* dinickel germanide (#194), Ga on the Ge site (Ga_{Ge}), sublattice concentration 1/12: GGA-PBEsol DOS within ~0.4 eV of E_F 0.572 states/eV per atom
* Au4CaPd2 (#139): HISS+SOC calculated VBM–CBM gap 0.0 eV
* O11Ta2W2 (#166), Hf on the Ta site (Hf_{Ta}), sublattice concentration 1/4: rVV10 total spin magnetic moment of the cell 1 μ_B, largest local spin magnetic moment μ_spin 0.226 μ_B
* AlCNbZr (#186), Mo on the Nb site (Mo_{Nb}), sublattice concentration 1/8: r²SCAN cell length a 3.184 Å, length of lattice vector c 14.30 Å, average of the 3 shortest interatomic distances from the doping site 2.159 Å, lattice volume change on a per-atom basis -0.749 %
* C5Ti3V2 (#12): r²SCAN cell length a 9.504 Å, unit-cell parameter b 4.249 Å, length of lattice vector c 6.717 Å, density 5.287 g/cc, ⟨d_NN⟩ 2.108 Å, conventional unit cell angle β 135.0 degrees
* MgCu5Ga2 (P4/mmm): r²SCAN cell length a 4.168 Å, length of lattice vector c 5.970 Å
* TaW (#2), Mo on the Ta site (Mo_{Ta}) (site 3 of 4), sublattice concentration 1/16: WC (remark: doubtful: it includes the strain energy of another functional's geometry) substitution energy E_sub -0.4 eV
* AgBr2Cl6Cu3 (#8): r²SCAN+D3(BJ) density 4.024 g/cc, ⟨d_NN⟩ 2.320 Å, cell length a 13.39 Å, unit-cell parameter b 6.784 Å, length of lattice vector c 6.958 Å, conventional unit cell angle β 118.8 degrees
* Pt5PdTe12 (C2/m): vdW-DF3-opt2 DOS within ~0.4 eV of E_F 0.396 states/eV per atom
* LiBa2RuO6 (Fm-3m), Ca substituting for Ba, 1 in 8: r²SCAN cell length a 8.011 Å, average of the 12 shortest interatomic distances from the doping site 2.772 Å, lattice volume change on a per-atom basis -1.860 %
* La2O6RhZn (#14), (010) surface, 8.5 Å thin film: GGA-PBEsol magnetic moment per atom 0.1 μB/atom
* CrCs2F6, (110) thin film, ca. 13 Å thick, outermost fluorine exchanged for chlorine: HSE06 largest local spin magnetic moment μ_spin 1.764 μ_B
* CaCr2Se4 (#10), Br on the Se site (Br_{Se}) (4-fold site), sublattice concentration 1/16: r²SCAN total spin magnetic moment of the cell 25 μ_B, largest local spin magnetic moment μ_spin 3.443 μ_B
* AlBaGeZn2 (#107), (100) surface, 6.7 Å thin film: HISS+SOC (remark: doubtful: it includes the strain energy of another functional's geometry) surface formation energy 0.9 J m⁻²
* beta-magnesium molybdate (#12), Ga on the Mg site (Ga_{Mg}) (site 1 of 2), sublattice concentration 1/8: HSE06 calculated largest gap near E_F 4.478 eV, calculated HOMO-LUMO energy gap ΔE_HL 0.085 eV, total spin magnetic moment of the cell 1 μ_B, largest local spin magnetic moment μ_spin 0.153 μ_B; vs expt.: undoped MgMoO4 (C2/m): band gap = 4.97 eV (single crystal, optical absorption edge)
* NiSc3Zn2 (#65): PET-OMat-S (machine-learned potential) volume 18 Å³/atom